Computed values

AlSb (F-43m) / PW91 / formation energy from the elements -0.22 eV/atom; vs experimental value: formation enthalpy -50.4 kJ/mol (zincblende, 298.15 K)
WMo3S12 (Pm) / r2SCAN+rVV10 (remark: doubtful: it includes the strain energy of another functional's geometry) / formation energy from the elements -0.37 eV/atom
TaSbO5 (I4mm) / AM05 (remark: doubtful: it includes the strain energy of another functional's geometry) / formation energy from the elements -1.71 eV/atom
MnFeCo₆ (Fm-3m) / PET-OMat-S (machine-learned potential) / formation energy from the elements 0.04 eV/atom
Sn₅O₆ (P2₁/c) / rev-vdW-DF2 / formation energy from the elements -1.55 eV/atom
CsKSnCl₆ (P4/nmm) / MACE-MPA-0 (machine-learned potential) / formation energy from the elements -1.62 eV/atom
In₃GaN₄ (Cm) / vdW-DF-cx (remark: doubtful: it includes the strain energy of another functional's geometry) / formation energy from the elements -0.24 eV/atom
WAg (Cmmm) / DFT (PBEsol) / formation energy from the elements 0.64 eV/atom
Ca₈ZnCuO₁₀ (R-3m) / DFT (PBE) / formation energy from the elements -2.51 eV/atom
Nb₂CO (P-6m2) / DFT (r2SCAN) (remark: doubtful: it includes the strain energy of another functional's geometry) / formation energy from the elements -1.36 eV/atom
cobalt aluminide (Pmm2), started as Pmm2 / DFT-LDA (remark: doubtful: it includes the strain energy of another functional's geometry) / formation energy from the elements -0.30 eV/atom; vs experimental value: CoAl (Pm-3m): formation enthalpy -26.4 kcal/mol (298 K)
MgCu2Zn2O5 (R3m) / DFT (PBE) / formation energy from the elements -1.24 eV/atom
InAlNSb (P3m1) / PBE+D3(BJ) / formation energy from the elements -0.01 eV/atom
PbTe (P63/mmc) / PET-MAD-S 1.6 (machine-learned potential) / formation energy from the elements -0.50 eV/atom; vs experimental value: PbTe (Fm-3m): formation enthalpy -70.6 kJ/mol (at 298 K)
Nb₂WVO₈ (Cmm2) / DFT (r2SCAN) / formation energy from the elements -2.66 eV/atom
PdNi₃SiGe₃ (Pm) / DFT (PBEsol) / formation energy from the elements -0.43 eV/atom
ScSbSeTe₂ (R3m) / rev-vdW-DF2 / formation energy from the elements -0.78 eV/atom
Cd₂SSe (Cm), Cm order with 44% unlike pairs / DFT (r2SCAN) / formation energy from the elements -0.77 eV/atom
tungsten phosphide (P-6m2) / DFT (PBE) / formation energy from the elements -0.39 eV/atom
AgAu₆Mg₅ (P3m1) / DFT (PBEsol) / formation energy from the elements -0.17 eV/atom
IrCu (P4/mmm) / DFT (r2SCAN) / formation energy from the elements 0.27 eV/atom
Ca2ZrTiO6 (I4/m) / DFT (r2SCAN) / formation energy from the elements -3.47 eV/atom
niobium ditelluride, two-dimensional (2D) nanosheet / DFT-LDA / formation energy from the elements -0.33 eV/atom
In4TeSe2S (P3m1) / PBE+D3 / formation energy from the elements -0.51 eV/atom